DFT results

(010) CSi₄ surface [No. 12], 3.5 Å thick by PBEsol => density of states within about 0.2 eV of the Fermi level 0.225 states/eV per atom
(100) CSi₂ surface [No. 44], 4.8 Å thick by PBEsol => work function 5.13 eV
MnTa₂V₃ [No. 166] by PBEsol => density of states within about 0.4 eV of the Fermi level 0.607 states/eV per atom
GePd₂Si [No. 11] by MACE-MPA-0 (machine-learned potential) (remark: without LO-TO splitting) => highest zone-center phonon frequency 300 cm⁻¹
AlIn₂N₄Sc, (010)-oriented film, thickness t ≈ 8 Å (ordered-cell indices) by HSEsol => ionization potential 5.60 eV
LaMg4Si3 [P4/mmm] by PBEsol => density of states within about 0.4 eV of the Fermi level 0.319 states/eV per atom
(100) Ge₂PdRu surface [No. 4], 4.8 Å thick by r2SCAN (remark: doubtful: it includes the strain energy of another functional's geometry) => surface energy 0.96 J/m²
Ir by PBE => lattice constant a 3.873 Å, density 21.97 g/cm³, mean distance to the nearest neighbour 2.739 Å, shortest distance between two atoms 2.739 Å [measured: a = 3.84 Å, density = 22420 kg/m³ (at STP)]
(11-20) N₂TaV surface [No. 187], 8.6 Å thick by PBE => work function 4.25 eV
(101) CuAl2-type AgIn₂ surface, 4.3 Å thick by revPBE (remark: doubtful: it includes the strain energy of another functional's geometry) => surface energy 0.37 J/m²
Ge2BiSbTe4Se [Cm] by PBE => mean distance from Te to its 2 nearest neighbours 2.940 Å, mean distance from Se to its 2 nearest neighbours 2.733 Å
SnGeS4 [I41/a], sheet, 2 layers by HSE06@PBE => ionization potential 6.53 eV
alpha-N₄Si₃, point defect S_N (site 4 of 4), 1/16 substitution by PBE (remark: doubtful: the moment doesn't fit the electron count, so bands are partly filled on this k-mesh) => net spin moment of the cell 0.889 μB, largest spin moment on one atom 0.068 μB
Cd₃SSe₂ [No. 8] by HSE06@PBE => computed widest gap near the Fermi level 1.565 eV, computed gap between filled and empty levels 1.565 eV
Ga₈SSe₇ [No. 156], point defect Hᵢ×, relative to the pure elements, supercell of 48 atoms by PET-OMat-S+D3(BJ) (machine-learned potential) => formation energy 0.84 eV
Ga₂SSe [No. 164], nanosheet, 4L by HSE06@PBE => computed band gap 2.23 eV
(001) As₂BaNi₂ surface [No. 12], 4.0 Å thick by MACE-MPA-0 (machine-learned potential) => surface energy 0.57 J/m²
AgH₄Li₃Pd₂ [No. 38] by PET-MAD-S 1.6 (machine-learned potential) => shear modulus (Hill average) 25.00 GPa, Young's modulus (Hill average) 64.93 GPa, highest zone-centre vibration of the computed cell 1679 cm⁻¹, energy of mixing from Li2PdH2 and Ag2PdH2 in the I4/mmm structure 0.389 meV/atom, Poisson's ratio (Hill average) 0.298, longitudinal speed of sound in a polycrystal 3.948 km/s
InAlO3 [Cc] by PBEsol => computed smallest direct gap 2.417 eV
L12 PdNi3 [Pm-3m] by MEAM (force field) => volume 12.1 Å³ per atom
AgLiO₆Ta₂ [No. 146], point defect Sn_Ta (site 1 of 2), 1/8 substitution by PBEsol => computed widest gap near the Fermi level 2.430 eV, computed gap between filled and empty levels 0.000 eV
(001) MoPt2-type Ni₂V surface, 11.4 Å thick by PBEsol => work function 4.94 eV
BiIn [No. 216] by RPBE (remark: doubtful) => density of states within about 0.2 eV of the Fermi level 0.101 states/eV per atom
Cd₂Hg₃SeTe₄ [No. 8] by PBEsol => formation energy -0.22 eV per atom
InN₄Sc₂Y [No. 119], point defect Zr_Y, 1/4 substitution by vdW-DF-cx (remark: doubtful) => computed widest gap near the Fermi level 0.522 eV
Ta2NbSi6 [C222], (001) surface, 19.7 Å film by PBE => work function 4.16 eV
ScAlN2 [P3m1], neutral N vacancy (next to 3 Al and 1 Sc), 36-atom cell, from the pure elements by PBEsol => formation energy 4.81 eV
S₂Se₂SnTi, nanosheet by PW91 (remark: doubtful) => work function 6.03 eV
Ca₄Sr [No. 87] by TPSS => computed band gap 0.00 eV
HfN₂Ti [No. 187], point defect v_N×, 36-atom host supercell by PBEsol => mean outward shift of the defect site's first shell of neighbours 0.042 Å, largest shift of a host atom 0.124 Å
tetragonal O₃SrTi [No. 140] by PBEsol => lattice constant a 5.496 Å, lattice constant c 7.816 Å [measured: a = 5.507, c = 7.796 Å (50 K)]
Li₂Zn [No. 8] by PBE => lattice constant a 4.898 Å, lattice constant b 2.828 Å, lattice constant c 7.328 Å